First-principles data

crystal, space group, experimental value, functional, volume [Å³/atom]
orthorhombic O4ReSr, Cmcm, -, r2SCAN, 13.7
hexagonal CMgNRe, P63mc, -, r²SCAN+rVV10, 9.8
monoclinic As3LiO8, C2/m, -, r²SCAN+rVV10, 9.1
triclinic AsBi8In3IrO28Ta3, P1, -, HSE06, 13.9
CaGeSi, R-3m, -, r²SCAN+rVV10, 22.5
monoclinic Ca2O4Ti, P21/c, -, r2SCAN, 13.5
trigonal AsCd2Se2Y, P-3m1, -, r²SCANh, 27.8
tetragonal ordered Mg0.5Zn0.5S, I-42d, -, r²SCAN+rVV10, 20.9
monoclinic AgGeH3I3P, Cc, -, HSE06, 29.1
orthorhombic LiO4Os, Cmmm, -, r2SCAN, 10.8
pyrochlore scandium pyrosilicate, -, Sc2Si2O7 (C2/m): volume = 11.47 Å³/atom (diffraction), HSE06, 9.1
monoclinic CaCsTe3Y, P21/m, -, r²SCAN+rVV10, 36.9
rhombohedral AsO24P6Ta2Ti, R3, -, r²SCANh, 13.5
rhombohedral Mo3Ti2, R-3m, -, r2SCAN, 15.7
hexagonal Ni2Ge (dinickel germanide), P-62m, -, PBEsol, 11.6
orthorhombic Al2As4GeMg, Pmn21, -, r²SCAN+rVV10, 23.6
cubic IrNi6Pd, Fm-3m, -, r2SCAN, 11.7
monoclinic In3O4W2, P21/m, -, r²SCAN+rVV10, 15.4
cubic MnPd7, Fm-3m, -, r2SCAN, 14.9
cubic MgO4Sc2, Fd-3m, -, r²SCAN+rVV10, 11.8
triclinic AlSe4V2, P-1, -, r²SCAN+rVV10, 19.6
monoclinic BaGe8In2N14Pb, Cm, -, r2SCAN, 13.0
rhombohedral GaNiSi, R-3m, -, r2SCAN, 13.8
Cr2ZrTe4, P31m, -, r²SCAN+rVV10, 25.6
triclinic CdO7Sn3, P-1, -, HSE06, 12.5
monoclinic B2Cr2P, C2/m, -, r2SCAN, 12.0
monoclinic K2O5Th2, C2/m, -, r2SCAN, 20.9
tetragonal O35Pb4Sr11Ti10, I4, -, r2SCAN, 13.0
tetragonal AuGaSe2, I-42d, -, r²SCAN+rVV10, 24.2
As4S4, C2/c, volume = 25.07 Å³/atom (diffraction), r²SCAN+D4, 25.4
tetragonal Al4N3Sc6, P4/mmm, -, r2SCAN, 15.4
orthorhombic IrSe3Tb, Cmcm, -, r²SCAN+rVV10, 20.4